Compound  Space group  Case  Theory  Remark  Result  experiment
YbPtSb (ytterbium platinum antimonide)  F-43m  -  r2SCAN meta-GGA  doubtful  electronic DOS in a window of about ±0.2 eV centered on the Fermi energy 5.894 states/eV per atom; Fermi-surface average of vF 0.548 10⁵ m/s  -
Pd3PtAu2Zn2 intermetallic  I4mm  -  r2SCAN meta-GGA  -  electronic DOS in a window of about ±0.4 eV centered on the Fermi energy 0.284 states/eV per atom; mixing enthalpy with respect to P4/mmm Pd2AuZn and P4/mmm Pt2AuZn -3.925 meV atom⁻¹  -
Ba2SnTe3 (barium tin telluride)  P-1  tellurium-site phosphorus (5-fold site), site fraction 1/18  DFT (PBEsol)  -  substitution energy 1.91 eV  -
(100)-oriented AlBP2 surface  Pmn21  12.1 Å slab  HISS  -  theoretical bandgap energy 2.36 eV  -
TiF  -  Br substituting for F in a sheet, 1 in 18  r2SCAN meta-GGA  -  WF 4.05 eV  -
BaAgI3 (barium silver iodide)  C2/m  (001)-oriented surface, 20.3 Å slab  DFT (PBEsol)  -  theoretical smallest direct gap 2.641 eV  -
ordered BiSbTe1.5Se1.5  -  atomically thin sheet  HSE06@PBE  -  theoretical bandgap energy 0.78 eV  -
LaFeO3 (lanthanum iron oxide)  Imma  neutral iron vacancy, periodic cell with 40 atoms  HSE06 hybrid DFT  doubtful: the run may have ended in a false, metastable or unconverged electronic or spin state  total spin magnetic moment of the cell 28 μ_B; largest atomic spin magnetic moment 4.068 μ_B  -
GeC  P42/mnm  -  HSE12  -  me* 0.35 m_e  -
Sr2Zn3Ga5 intermetallic  P-4m2  neutral zinc vacancy (5-fold site), relative to the pure elements, supercell of 30 atoms  r2SCAN meta-GGA  -  defect formation energy 1.32 eV  -
Sr4TaTi3O12  Im-3m  neutral O vacancy (next to 2 Ti), 40-atom cell  DFT (PBEsol)  -  electronic DOS in a window of about ±0.4 eV centered on the Fermi energy 0.259 states/eV per atom  -
BaUSi2O8  Cmcm  silicon-site gallium, site fraction 1/4  r2SCAN meta-GGA  -  total spin magnetic moment of the cell 1 μ_B; largest atomic spin magnetic moment 0.181 μ_B  -
InTeS  Cmcm  (110) surface, 11.3 Å film  HSE12s+SOC  -  theoretical bandgap energy 0.00 eV  -
CaPd4Al6 intermetallic  P-6m2  neutral palladium interstitial, periodic cell with 33 atoms  DFT (PBEsol)  -  electronic DOS in a window of about ±0.4 eV centered on the Fermi energy 0.337 states/eV per atom  -
InAl3BAs5  R3m  -  HSE06 hybrid DFT  -  theoretical smallest direct gap 0.275 eV  -
HfWSi  Pnma  In substituting for Si, 1 in 8  DFT (PBEsol)  -  substitution energy 2.70 eV  -
ordered In0.5Ga2.5NAs2  Pm  arsenic-site bismuth (site 3 of 4), site fraction 1/8  r2SCAN+rVV10  doubtful: it includes the strain energy of another functional's geometry  substitution energy 1.60 eV  -
Al7P2As3Sb2  R3m  -  DSH  -  theoretical largest energy gap near the Fermi level 1.035 eV; theoretical HOMO-LUMO energy gap ΔEHL 1.035 eV  -
(100)-oriented ordered Hf0.5Ti0.5B2 surface  I-4m2  8.0 Å slab  SCAN  -  WF 4.67 eV  -
AgAs2  P21/c  Au substituting for Ag, 1 in 8  HSE06 hybrid DFT  -  substitution energy 0.09 eV  -
ε-MoO3  -  -  r2SCAN+rVV10  -  atomic volume 12.3 Å³/atom  MoO3 (Pnma): volume = 12.69 Å³/atom (diffraction)
Na2AgCl3 (sodium silver chloride)  I4/mmm  neutral sodium vacancy, periodic cell with 30 atoms  r2SCAN meta-GGA  -  largest atomic spin magnetic moment 0.131 μ_B  -
Cu3Au-type TaIr3  -  iridium-site platinum, site fraction 1/24  PET-MAD-S 1.6 (machine-learned potential)  -  substitution energy -0.03 eV  -
Sc6NiGa5 intermetallic  Cmmm  -  r2SCAN meta-GGA  -  atomic volume 18.2 Å³/atom  -